compound & symmetry & case & theory & remark & result & experimental value \\
\hline
Co2Si-type Ni₂Ge & - & - & PBE & - & atomic volume 12 Å³ per atom & - \\
TaScO₄ & P-4m2, #115 & - & PBEsol & - & calculated band gap 2.6 eV & - \\
double perovskite LaNaCs₂Cl₆ & - & - & r²SCAN & doubtful: it includes the strain energy of another functional's geometry & formation energy from the elements -2.5 eV atom⁻¹ & formation enthalpy -2391 kJ/mol (ideal cryolite (elpasolite), cubic, single crystal, 298 K, solution calorimetry with thermochemical cycle) \\
Sr2NbTiO6 & P4/mmm & - & PBE & without LO-TO splitting & ω_max(Γ) 635 cm⁻¹ & - \\
Cr₃KSi₂O₉ & Cmcm, #63 & - & PBE+U & - & calculated band gap on the k-point mesh, which may exceed the true gap (0 if below 0.1 eV) 2.51 eV & - \\
YSc₅N₆ & C2/m, #12 & - & PBE & doubtful: it includes the strain energy of another functional's geometry & formation energy from the elements -1.9 eV atom⁻¹ & - \\
Ti₂LaKO₆ & Amm2, #38 & shear strain of +1.2% between the [001] and [100] directions & PBE & - & average nearest-neighbor distance ⟨d_NN⟩ 2.062 Å; shortest bond length from Ti to its first coordination sphere 1.893 Å; largest Ti–ligand distance in the first coordination shell 2.091 Å & - \\
Ta₂NaCsO₆ & P4/mmm, #123 & - & PBE & - & formation energy from the elements -2.5 eV atom⁻¹ & - \\
WP₂ & C2/m, #12 & +1.2% [001] uniaxial strain & r²SCAN & - & largest W–ligand distance in the first coordination shell 3.181 Å; strain averaged over the two transverse directions -0.336 % & - \\
VCaPbO₄ & I4mm, #107 & - & PBE & - & atomic volume 13 Å³ per atom & - \\
GaAlCu₂O₄ & P-3m1, #164 & - & LDA & - & formation energy from the elements -2.0 eV atom⁻¹ & - \\
InLiO & P4/mmm & - & SevenNet-l3i5 (machine-learned potential) & - & elastic constant C44 37.44 GPa & - \\